Calculated properties

Formula, Space group, Case, Functional, Cell volume per atom [Å^3/atom], lab value
MgCd3S2Se2, R3m, -, vdW-DF3-opt1, 20.8, -
K1 La2 Nb1 O6, C2/m, -, HSEsol, 15.3, -
ordered ZrTe0.5Se0.5, Imma, -, hybrid DFT (HSE06), 25.0, -
F1 H1 O1 Th1, R-3m, -, DFT (LDA), 12.3, -
Al4 Co5 Ge1, P4/mmm, -, BEEF-vdW, 11.8, -
face-centered cubic Pd, -, -, GFN1-xTB (tight binding), 15.8, volume 14.71 Å³/atom (diffraction)
N1 Ni3 Sn1, Pm-3m, under biaxial strain of -1.5% in the (111) plane, BLYP, 12.5, -
Ag2 Mg1 Se4 Sn1, I-42m, -, hybrid DFT (HSE06), 27.6, -